Crystal, Symmetry, Case, Theory, Remark, Result, experiment
Ga2ZnSTe3, P1, -, PBEsol, doubtful, static permittivity 13.0, -
TaScO4, C2/c, -, M08-SO, -, computed smallest direct gap 8.816 eV, -
AgCd3Ca8, P422, -, PBEsol, -, lowest optical phonon at the zone centre (negative if imaginary) 17.70 cm⁻¹, -
B2 FeSi, -, -1% biaxial strain in the (110) plane, LDA, without LO-TO splitting, top optical phonon 365 cm⁻¹, "unstrained FeSi (cubic B20, P213): highest zone-centre phonon 454 cm⁻¹ (single crystal, 4 K, far-infrared reflectivity)"
AlRu2Nb, Fm-3m, -1.6% uniaxial strain along [001], rMS-RPBEl, -, computed band gap 0.00 eV, -
Al3Tl2P3S3, Pm, -, r²SCAN+SOC, -, volume 23.7 Å³ per atom, -
Hg3Cd3Se5Te, P3m1, -, optB88-vdW, -, computed band gap 0.00 eV, -
BiTl3S4, I4/mmm, -, LDA, -, density of states within about 0.2 eV of the Fermi level 0.420 states/eV per atom; shear modulus (Hill average) 18.49 GPa; Young's modulus (Hill average) 50.25 GPa; elastic constant C11 106.7 GPa; elastic constant C12 51.14 GPa; elastic constant C13 36.50 GPa, -
Ca4SnGeP4, Cm, -, HSEsol, -, mean electron mass 0.31 electron masses, -
TiNiPd2, P4/mmm, -, TM, -, density of states within about 0.2 eV of the Fermi level 0.498 states/eV per atom; mean Fermi velocity 2.109 10⁵ m/s, -
Co4La2Ge3As, Amm2, on the lattice of La2Co4Sb3As, r2SCAN, without LO-TO splitting, top optical phonon 231 cm⁻¹, -
Zn8PdPt, P4/m, -, r2SCAN, -, volume 13.9 Å³ per atom, -
TiZrCGe, P-6m2, -, PBEsol, -, density of states within about 0.2 eV of the Fermi level 0.369 states/eV per atom; shear modulus (Hill average) 102.6 GPa; Young's modulus (Hill average) 253.3 GPa; elastic constant C11 280.0 GPa; elastic constant C12 80.61 GPa; elastic constant C13 107.7 GPa, -
ZrSiS, P4/nmm, -, SCAN+rVV10, -, volume 17.0 Å³ per atom, volume 16.95 Å³/atom (diffraction)
Ta3C2, P-3m1, -, r2SCAN, -, density 14.71 g/cm³; mean distance to the nearest neighbour 2.178 Å; lattice constant a 3.127 Å; lattice constant c 7.558 Å; mean distance from the Ta site to its first shell of neighbours 2.199 Å, -
Pd6In3Mg2Ga, Cmmm, -, SOGGA11, -, volume 17.2 Å³ per atom, -